DFT results

| Crystal | Symmetry | Case | Functional | Remark | Result | expt. |
|---|---|---|---|---|---|---|
| tetragonal CaFeP2Rh | No. 119 | - | TM | - | density of states within about 0.2 eV of the Fermi energy 0.421 states/eV per atom | - |
| rhombohedral CoGaNi2O6 | No. 146 | +2% (0001) biaxial strain | HSE06 | - | theoretical energy gap 1.74 eV | - |
| Ta2Ir5Co | Amm2 | - | r2SCAN-L | doubtful: it includes the strain energy of another functional's geometry | heat of formation -0.58 eV per atom | - |
| cubic calcium hexafluorotitanate (CaTiF6) | No. 225 | - | HSE06 | - | theoretical energy gap 6.99 eV | - |
| CaPd5AlGa | Fmm2 | - | PBEsol | - | mean atomic volume 15.5 Å^3/atom | - |
| rhombohedral BaLaNO | No. 160 | -2.4% (0001) biaxial strain | PBEsol | - | harmonic mean of the directional hole effective masses 1.028 m0; energy difference ΔE with respect to the unstrained lattice 13.58 meV per atom; average in-plane stress (tensile positive) -4.674 GPa | - |
| monoclinic O3PbV | No. 11 | FM | TM | doubtful: it includes the strain energy of another functional's geometry | heat of formation -1.98 eV per atom | - |
| CsCl-type MnPd | - | +1.2% (001) biaxial strain | OFR2 | not the ground state | mean atomic volume 14.5 Å^3/atom | unstrained MnPd (Pm-3m): volume = 15.63 Å³/atom (diffraction) |
| monoclinic Br2I2Sn | No. 15 | at 0.5 GPa | HSE06+D3(BJ) | - | theoretical lowest direct bandgap 3.016 eV | - |
| Nb4Se3S5 | Cm | Cm order with 50% unlike pairs | HISS | - | density of states within about 0.4 eV of the Fermi energy 0.421 states/eV per atom | - |
| monoclinic Ge6S2Se5Sn | No. 12 | - | PBEsol | - | lattice constant a 12.98 Å; lattice constant b 3.924 Å; c-axis length 11.86 Å; mass density 5.600 g/cm³; average nearest-neighbor distance 2.688 Å; cell angle beta (conventional cell) 95.32 deg | - |
| tetragonal AlCCoFe2 | No. 123 | at 1.5 GPa | r²SCAN | - | density of states within about 0.2 eV of the Fermi energy 0.516 states/eV per atom; spin polarisation of the electronic states near the Fermi level -37.54 %; largest on-site spin moment 2.098 μB | - |
| monoclinic Al2CoPt | No. 4 | +1.5% [100] uniaxial strain | PBEsol | - | density of states within about 0.2 eV of the Fermi energy 0.653 states/eV per atom; spin polarisation of the electronic states near the Fermi level -19.76 %; largest on-site spin moment 0.594 μB; energy difference ΔE with respect to the unstrained lattice 1.804 meV per atom; σ_uniaxial (tensile > 0) 2.947 GPa | - |
| ZrTe2 | P63mc | +2.4% uniaxial strain along [11-20] | r2SCAN+D3(BJ) | - | theoretical energy gap 0.00 eV | - |
| C6H5N3OS | P21 | - | PBEsol+D3(BJ) | - | mean atomic volume 9.7 Å^3/atom | volume = 10.86 Å³/atom (diffraction) |
| orthorhombic AgAlCo2Cu4 | No. 25 | - | RPA@PBEsol | doubtful: it includes the strain energy of another functional's geometry | heat of formation 0.07 eV per atom | - |